Simulation summary

Crystal & Symmetry & Case & Method & Remark & Volume [Å³/atom] & experiment \\
\hline
RuNiPtAl & F-43m & - & SOGGA & - & 13.2 & - \\
tetragonal Ti-Mo-Pt compound Ti$_{4}$MoPt$_{3}$ & P4/mmm & - & EAM (force field) & doubtful: it relaxed to a cell whose proportions differ from the given one's by over 8% & 16.5 & - \\
trigonal In$_{3}$BN$_{2}$P$_{2}$ & P3m1 & at 3 GPa & AM05 & - & 16.7 & - \\
parkerite-type Pd$_{3}$Bi$_{2}$Se$_{2}$ & - & - & PET-MAD-S 1.6 (machine-learned potential) & - & 22.4 & - \\
Ta6CrMo5 & Immm & - & DFT (r2SCAN) & - & 16.3 & - \\
orthorhombic ordered Mg$_{0.25}$Cd$_{0.75}$O & Pmmm & -1.5% biaxial strain in the (001) plane & PET-OMat-S (machine-learned potential) & - & 12.6 & - \\
trigonal ordered NbMoS$_{3.5}$Se$_{0.5}$ & P3m1 & - & GFN1-xTB (tight binding) & doubtful: it relaxed to a cell whose proportions differ from the given one's by over 8% & 17.2 & - \\
monoclinic ordered Sr$_{0.5}$Ca$_{0.5}$RuO$_{3}$ & C2/m & - & DFT-PBEsol & - & 11.4 & - \\
SrWF6 & Fm-3m & - & PET-OMat-S (machine-learned potential) & - & 22.0 & - \\
monoclinic C$_{7}$H$_{8}$N$_{4}$Te & P2$_{1}$ & -2% biaxial strain in the (010) plane & HSE06+D3 & - & 11.1 & - \\
rhombohedral Ni-Ag-Al compound Ni$_{2}$AgAl$_{4}$ & R$\bar{3}$m & - & DFT (r2SCAN) & - & 16.0 & - \\
triclinic C$_{10}$H$_{15}$N$_{3}$O$_{8}$ & P1 & - & HSE06+D3 & - & 8.5 & volume 8.78 Å³/atom (291 K, diffraction) \\
ZrCo2Sb2 & P-3m1 & at 6 GPa & vdW-DF3-opt2 & - & 17.4 & - \\
triclinic C$_{5}$H$_{6}$N$_{2}$O$_{5}$ & P$\bar{1}$ & at 6 GPa & HSE06+D3 & - & 7.3 & C5H6N2O5 (P-1) at ambient pressure: volume 9.51 Å³/atom (298 K, diffraction) \\
hexagonal zirconium indium nitride Zr$_{2}$InN & P6$_{3}$/mmc & +0.5% uniaxial strain along [0001] & HISS & - & 17.2 & - \\
C4Cl4S3 & P-1 & - & PET-MAD-S 1.6+D3(BJ) (machine-learned potential) & - & 21.0 & volume 21.18 Å³/atom (180 K, diffraction) \\
trigonal Pb$_{6}$SSe$_{4}$Te & P3m1 & - & hybrid DFT (HSE06) & - & 29.7 & - \\
anti-rutile Ti$_{2}$N & - & - & hybrid DFT (HSE06) & - & 12.1 & volume 12.37 Å³/atom (diffraction) \\
trigonal Hf$_{3}$B$_{2}$N & P$\bar{3}$m1 & +1.2% uniaxial strain along [0001] & DFT (r2SCAN) & - & 13.2 & - \\
tetragonal copper zinc gallium telluride Cu$_{2}$ZnGaTe$_{4}$ & I$\bar{4}$ & +0.5% uniaxial strain along [100] & SevenNet-l3i5 (machine-learned potential) & - & 28.0 & - \\
trigonal ordered In$_{0.25}$Al$_{0.75}$Sb$_{0.25}$As$_{0.75}$ & P3m1 & -1% biaxial strain in the (0001) plane & hybrid DFT (HSE06) & - & 25.3 & - \\
monoclinic Sc$_{3}$Sb$_{2}$Te & C2/m & Immm order & MACE-MPA-0 (machine-learned potential) & - & 25.7 & - \\
Mg2Sn2STe3 & P4mm & - & PET-OMat-S (machine-learned potential) & - & 28.4 & - \\
monoclinic C$_{6}$H$_{4}$ClNO & P2$_{1}$ & at 1.5 GPa & r2SCAN+D4 & - & 10.2 & - \\